Calculated properties

Task: estimate the DFT-HSE06 result for In6P3AsSb2 (space group P3m1, trigonal).
Answer: formation energy per atom -0.25 eV/atom

Task: estimate the DFT (LDA) result for the Cr-Mo-Ni compound CrMoNi8 (space group P4/m, tetragonal) (remark: doubtful: it includes the strain energy of another functional's geometry).
Answer: formation energy per atom -0.07 eV/atom

Q: What does BEEF-vdW give for PdNi2AgSn2 (space group Cmmm) (remark: without LO-TO splitting)?
A: The highest phonon wavenumber at q = 0 (without LO–TO splitting) is 228 1/cm.

Q: What does DFT-r2SCAN give for sodium gold fluoride (NaAuF2) (space group P21/m, monoclinic)?
A: The volume is 13.9 A^3/atom.

Task: estimate the DFT-PBEsol result for the Ba-Ag-In compound BaAgIn6 (space group P4/mmm, tetragonal).
Answer: volume 26.9 A^3/atom

Task: estimate the HISS+SOC result for Cu2Hg2Sc2TeS5 (space group P1).
Answer: calculated direct band gap 1.972 eV

Q: What does PBEsol+D3(BJ) give for In2PAs (space group C2/m, monoclinic) (remark: doubtful: it includes the strain energy of another functional's geometry)?
A: The formation energy per atom is -0.01 eV/atom.

Task: estimate the DFT-PBEsol result for L1₂-ordered Pd3Ag (-2.25% isotropic strain within the (001) plane).
Answer: volume 14.8 A^3/atom

Task: estimate the DFT-HSE06 result for hafnium tantalum niobium carbide (HfTa4NbC6) (space group P3m1, trigonal).
Answer: density of electronic states g(E) within roughly 0.4 eV on either side of the Fermi level 0.255 states/eV per atom

Q: What does DFT-PBEsol give for cesium potassium bismuth fluoride (CsK2BiF6) (space group R3, rhombohedral) (P = 3 GPa)?
A: The volume is 19.3 A^3/atom.

Q: What does DFT-r2SCAN give for MoGeO2 (space group R-3m) (-1% uniaxial strain along [11-20])?
A: The c is 20.77 Å, the mass density is 7.108 g/cc, the average distance from each atom to its closest neighbor is 2.105 Å, the shortest O–neighbor distance in the first coordination shell is 2.102 Å, the longest O bond length in the first coordination shell is 2.115 Å and the mean transverse normal strain is 0.282 %.

Task: estimate the DFT-r2SCAN result for the Gd-Mn-Co compound GdMnCo4 (space group F-43m, cubic) (remark: not the ground state; without LO-TO splitting).
Answer: highest phonon wavenumber at q = 0 (without LO–TO splitting) 305 1/cm

Task: estimate the DFT-HSE06 result for t-hafnia.
Answer: volume 10.9 A^3/atom
Experimentally, HfO2 (P21/c) has a volume of 11.53 Å³/atom (diffraction).

Q: What does DFT-r2SCAN give for bcc gold?
A: The volume is 17.6 A^3/atom.
Measurements on Au (Fm-3m) find a volume of 16.96 Å³/atom (diffraction).

Task: estimate the EV93 result for lithium magnesium antimonide (LiMgSb) (space group P63mc, hexagonal).
Answer: directionally averaged hole effective mass (harmonic mean) 0.286 m_e

Task: estimate the DFT-PBEsol result for zirconium arsenide (Zr2As) (space group I4/mmm, tetragonal) (-2% uniaxial deformation along [001]).
Answer: lowest Γ-point phonon frequency excluding acoustic modes (imaginary reported as negative) 97.95 1/cm

Task: estimate the AM05 result for vacancy-ordered double perovskite cesium hexachloroplumbate(IV).
Answer: calculated direct band gap 1.558 eV

Q: What does DFT-r2SCAN give for MgZn2In2Se6 (space group P1) (+2% biaxial strain in the (100) plane, other dimensions held)?
A: The calculated VBM–CBM gap is 1.41 eV.

Q: What does PET-OMat-S (machine-learned potential) give for lead tin selenide (Pb7SnSe8) (space group P4/mmm, tetragonal)?
A: The formation energy per atom is -0.55 eV/atom.

Q: What does DFT-r2SCAN give for barium lithium gold arsenide (Ba2LiAuAs2) (space group P-6m2, hexagonal) (-2% isotropic strain within the (10-10) plane) (remark: without LO-TO splitting)?
A: The highest phonon wavenumber at q = 0 (without LO–TO splitting) is 365 1/cm.

Q: What does DFT (LDA) give for Al2AsSb (space group I-42d, tetragonal)?
A: The formation energy per atom is -0.33 eV/atom.

Q: What does DFT-HSE06 give for zinc-blende magnesium telluride (-2.4% uniaxial deformation along [001])?
A: The calculated VBM–CBM gap is 3.21 eV.
Measurements on unstrained MgTe (F-43m) find a band gap of 3.6 eV.

Task: estimate the PET-OMAD-S+D3(BJ) (machine-learned potential) result for CdI2-type hafnium diselenide (-2.4% axial strain along [11-20] at fixed cross-section).
Answer: strain-induced change in total energy 4.541 meV atom⁻¹ and uniaxial stress (+ tensile, − compressive) -2.751 GPa

Q: What does DFT-PBEsol give for niobium vanadium nitride (NbVN2) (space group Pmm2, orthorhombic) (superlattice with 2/2 periodicity)?
A: The density of electronic states g(E) within roughly 0.4 eV on either side of the Fermi level is 0.211 states/eV per atom.